LiI (Fm-3m): calculated and measured properties

Debye temperature: experiment: 178 K (rocksalt, from elastic constants, low-temperature limit); 200 K (from the low-temperature heat capacity); 179.8 K (rock salt, single crystal, 295 K, from elastic constants, from Hill average velocities, ultrasonic pulse); 177 K (NaCl structure, 298 K, from elastic constants, from room-temperature elastic constants) | calculated: PET-OMAD-S (machine-learned potential) 207.7 K; LDA 220.6 K; PET-MAD-S 1.6 (machine-learned potential) 209.6 K; r2SCAN+rVV10 211 K; PBE 191.8 K; r2SCAN 201.9 K; MACE-MPA-0 (machine-learned potential) 189.8 K; SCAN 205.6 K; PBEsol 208.5 K; PBE+D3(BJ) 221 K
C12: experiment: 14 GPa (300 K); 14.21 GPa (NaCl structure, single crystal, 298 K, adiabatic, ultrasonic) | calculated: vdW-DF2 14.9 GPa; RPBE 12.5 GPa; r2SCAN 13.06 GPa; AM05 11.4 GPa; HSE06 13.1 GPa; PBE+D3(BJ) 13.66 GPa; PBEsol 12.69 GPa; rev-vdW-DF2 12.8 GPa; HSE06+D3 13.2 GPa; PBE0 13.3 GPa; PBE 13.13 GPa; r2SCAN+rVV10 13.6 GPa; rVV10 14.9 GPa; BEEF-vdW 14 GPa
Bulk modulus: experiment: 17.3 GPa (ultrasonic) | calculated: revPBE+D3 25.8 GPa; PBEsol 22.68 GPa; PBE0 20.3 GPa; HSE06 19.9 GPa; rVV10 22.7 GPa; LDA 25.92 GPa; r2SCAN 20.9 GPa; SCAN 22.1 GPa; vdW-DF-cx 22.6 GPa; PBE 19.8 GPa; r2SCAN0 20.8 GPa; PBE+D3 24.4 GPa; RPBE 16.8 GPa; MACE-MPA-0 (machine-learned potential) 19.41 GPa